Measurements on SiO2 (amorphous) find an electron affinity of 0.9 eV (300 K, approximate).
Task: estimate the HSE06@PBE result for the (100) facet of stishovite (silicon dioxide) (10.6 Å thick film).
Answer: EA 3.44 eV

Task: estimate the LDA result for O substituting for N (next to 6 Hf) in Hf3ZrC2N2 in Pmm2 (25% O).
Answer: average DOS within approximately ±0.4 eV of the Fermi level 0.224 states/eV per atom

Task: estimate the r²SCAN result for a neutral Zr vacancy (VZr) (site 1 of 2) in orthorhombic HfZr2TiN4 in Pmm2 (periodic cell with 32 atoms).
Answer: average DOS within approximately ±0.4 eV of the Fermi level 0.292 states/eV per atom

Q: What does r2SCAN+rVV10 give for monoclinic Sc4InAlN6 in C2/m?
A: The theoretical E_gap is 1.27 eV.

Q: What does CHGNet 0.3.0 (machine-learned potential) give for the (10-10) surface of PdNiSi in P-62m (16.0 Å film)?
A: The surface energy γ is 1.01 J/m2.

Task: estimate the AM05 result for ZrGe5N8 in R-3m.
Answer: theoretical maximum gap around the Fermi energy 1.015 eV and theoretical energy of the lowest unoccupied state relative to the highest occupied state 1.015 eV

Q: What does PBE give for cubic TiNbCo4 in F-43m?
A: The lattice parameter a is 6.688 Å.

Task: estimate the PBE result for α-elemental tin(311) surface in Fd-3m (11.8-Å-thick slab passivated with hydrogen).
Answer: IP 4.78 eV

Task: estimate the PBEsol result for a neutral Ti vacancy (VTi) (site 1 of 2) in monoclinic HfZrTi2O8 in Cm (periodic cell with 36 atoms).
Answer: cell spin magnetic moment 4 μ_B and largest local spin magnetic moment μ_spin 0.864 μ_B

Q: What does LDA give for a substitutional S impurity at the N site (SN) in rhombohedral ZrNbCN in R3m (25% S doping)?
A: The average DOS within approximately ±0.4 eV of the Fermi level is 0.242 states/eV per atom.

Task: estimate the r²SCAN result for pyrite-type HAlO2(001) surface (11.9 Å thick film).
Answer: IP 7.31 eV

Q: What does rev-vdW-DF2 give for monoclinic WMoO6 in Pm?
A: The volume per atom is 12.7 Å3/atom.

Q: What does PBEsol give for KRbAgAlF6 in F-43m?
A: The Debye temperature (elastic) is 259.1 K.

Task: estimate the PET-MAD-S 1.6+D3(BJ) (machine-learned potential) result for an ultrathin sheet of alpha-magnesium dichloride (thickness of 3 layers).
Answer: energy of cleavage 0.23 J/m2

Task: estimate the PBE result for monoclinic TlTiPSe5 in C2/m.
Answer: volume per atom 30.2 Å3/atom

Q: What does PBE give for orthorhombic Al4P3Sb in Pmm2?
A: The volume per atom is 22.9 Å3/atom.

Q: What does PBE+D3(BJ) give for a substitutional Al impurity at the Sn site (AlSn) in cubic tin(IV) sulfide (SnS2) in Fd-3m (12.5% Al doping) (remark: doubtful)?
A: The cell spin magnetic moment is 0.001 μ_B and the largest local spin magnetic moment μ_spin is 0.000 μ_B.

As measured, SnSe (orthorhombic (GeS-type, Pnma)) has an ionisation energy of 4.92 eV ((100) face, XPS secondary cut-off).
Q: What does PBEsol give for rock-salt tin(II) selenide(110) surface in Fm-3m (4.2 Å thick film)?
A: The IP is 4.81 eV.

Task: estimate the PET-OMAD-S (machine-learned potential) result for a neutral Ti vacancy (VTi) in tetragonal TiHfCN in P4/mmm (relative to the pure elements, supercell of 32 atoms).
Answer: formation enthalpy 4.85 eV

Q: What does LDA give for SnPtS2Se2 in Pm?
A: The m_h* (harmonic average over directions) is 0.441 m₀.

Task: estimate the PBE+D3(BJ) result for an ultrathin sheet of monoclinic Bi2InSbTe6 in Cm (thickness of 2 layers) (remark: doubtful).
Answer: EA 4.78 eV

Experimentally, bulk InP (cubic (-43m), F-43m) has a band gap of 1.35 eV.
Task: estimate the PW91 result for ZB indium(III) phosphide(110) surface (6.2 Å thick film).
Answer: theoretical direct band gap 1.109 eV

Q: What does PBE give for orthorhombic PtNi2Al3(010) surface in Cmmm (12.3 Å thick film)?
A: The average DOS within approximately ±0.2 eV of the Fermi level is 0.400 states/eV per atom.

Task: estimate the MACE-MPA-0 (machine-learned potential) result for monoclinic Mg2Cd3O5 in Cm.
Answer: ΔH_f -1.77 eV/atom

Task: estimate the r²SCAN result for monoclinic hafnium monosilicide (HfSi) in C2/c.
Answer: average DOS within approximately ±0.4 eV of the Fermi level 0.289 states/eV per atom

In the lab, SnO2 (P42/mnm) shows an ionisation energy of 7.9 eV.
Task: estimate the HSE06@PBE result for rutile stannic oxide(110) surface (6.8 Å thick film).
Answer: IP 9.11 eV

Task: estimate the PBEsol result for the (001) surface of TiAl in C2/m (8.6 Å film).
Answer: average DOS within approximately ±0.2 eV of the Fermi level 0.927 states/eV per atom

In experiments on undoped GaP (phase not stated), the band gap is 2.34 eV (77 K).
Q: What does PBEsol give for the neutral H interstitial (H_i) in rhombohedral gallium(III) phosphide (GaP) in R-3m (periodic cell with 28 atoms)?
A: The theoretical maximum gap around the Fermi energy is 0.832 eV and the theoretical energy of the lowest unoccupied state relative to the highest occupied state is 0.000 eV.

Q: What does r²SCAN give for a substitutional In impurity at the Sn site (InSn) (site 2 of 2) in hexagonal Ag3Au3Sn2 in P-6m2 (on 1 of 6 sublattice sites) (remark: doubtful)?
A: The average DOS within approximately ±0.4 eV of the Fermi level is 0.260 states/eV per atom.

Q: What does PBEsol give for tetragonal Sc2ZnPb(110) surface in P4/mmm (4.9 Å thick film)?
A: The average DOS within approximately ±0.2 eV of the Fermi level is 0.894 states/eV per atom.

Task: estimate the LDA result for Si4CGe3 in Cm.
Answer: shortest interatomic distance 1.895 Å

Q: What does PET-OMat-S (machine-learned potential) give for a neutral Ti vacancy (VTi) (site 2 of 3) in orthorhombic Ti4Pt4Ge3Si in Amm2 (relative to the pure elements, supercell of 24 atoms)?
A: The formation enthalpy is 3.73 eV.